Task: estimate the PBEsol result for NaCl-type baria.
Answer: volume 20.7 Å³/atom

Q: What does r2SCAN give for B1 hafnium(IV) carbide?
A: The density of states within about 0.2 eV of the Fermi level is 0.122 states/eV per atom, the Drude plasma energy (mean over directions) is 3.670 eV and the resistivity times mean free path, ρλ (mean over directions) is 27.98 10⁻¹⁶ Ω m².

In experiments on LaIn3 (Pm-3m), the resistivity is 15.7 μΩ cm (AuCu3 type, single crystal, 300 K, four-probe dc).
Task: estimate the PBEsol result for LaIn3 in Pm-3m, #221.
Answer: phonon-limited resistivity at 300 K 16.1 μΩ cm

Task: estimate the PBEsol result for Ga3AlSb4 in R3m.
Answer: shear modulus (Hill average) 30.64 GPa, Young's modulus (Hill average) 76.94 GPa, elastic constant C11 98.50 GPa, elastic constant C12 32.22 GPa and elastic constant C13 26.54 GPa

In the lab, Sn (I41/amd) at ambient pressure shows a band gap of 0 eV (a metal, no gap).
Q: What does r2SCAN give for β-elemental tin in I41/amd, #141 (at 3 GPa)?
A: The calculated band gap is 0.00 eV.

Task: estimate the PBEsol result for ZrMoC2 in P-6m2, #187.
Answer: resistivity from phonons at 300 K (in the basal plane) 37.40 μΩ cm, resistivity from phonons at 300 K (along c) 19.98 μΩ cm, electron-phonon coupling constant λ 0.312 and electrons' mean free path at 300 K 11.41 nm

Experimentally, CdSe (P63mc) has a volume of 28.05 Å³/atom (diffraction).
Q: What does r2SCAN give for CdSe in Fm-3m?
A: The volume is 23.1 Å³/atom.

In the lab, unstrained BAs (cubic (zinc blende), F-43m) shows a band gap of 1.82 eV (single crystal, 300 K, UV-visible absorption).
Task: estimate the BLYP result for c-boron monoarsenide (+1.6% biaxial strain in the (111) plane).
Answer: calculated band gap 1.41 eV

Q: What does HSE06 give for Li4H3I in Pm-3m, #221?
A: The calculated band gap is 4.13 eV.

Q: What does PBE give for spinel MgRh2O4?
A: The hole mass (harmonic mean over directions) is 2.801 m_e.

Task: estimate the PBEsol result for BGaAs2 in P-4m2.
Answer: shear modulus (Hill average) 67.15 GPa, Young's modulus (Hill average) 163.5 GPa, elastic constant C11 192.9 GPa, elastic constant C12 28.66 GPa and elastic constant C13 61.15 GPa

Task: estimate the PET-OMAD-S (machine-learned potential) result for TiSiC2 in P-4m2, #115.
Answer: elastic constant C44 42.90 GPa, Poisson's ratio (Hill average) 0.357, longitudinal speed of sound in a polycrystal 8.571 km/s, transverse speed of sound in a polycrystal 4.044 km/s and elastic Debye temperature 597.6 K

Task: estimate the GFN1-xTB (tight binding) result for B1 titanium(IV) carbide (+1.6% biaxial strain in the (001) plane).
Answer: energy relative to the unstrained cell 7.544 meV/atom and mean in-plane stress, positive in tension 7.373 GPa

Task: estimate the PBEsol result for D022 TiAl3 in I4/mmm.
Answer: density of states within about 0.2 eV of the Fermi level 0.436 states/eV per atom, mean Fermi velocity 4.599 10⁵ m/s, Drude plasma energy (mean over directions) 4.250 eV, Drude plasma energy (in the basal plane) 4.363 eV, Drude plasma energy (along c) 4.015 eV and resistivity times mean free path, ρλ (mean over directions) 14.25 10⁻¹⁶ Ω m²

Q: What does PBEsol give for NaLi2Sb in Fm-3m, #225?
A: The lattice constant a is 6.774 Å, the density is 3.389 g/cm³ and the mean distance to the nearest neighbour is 2.933 Å.

Experimentally, CdTiO3 (R-3) has a band gap of 4.03 eV (film, 174.85 nm, UV-Vis transmission).
Task: estimate the PBE0 result for ilmenite-type cadmium metatitanate.
Answer: calculated band gap 5.38 eV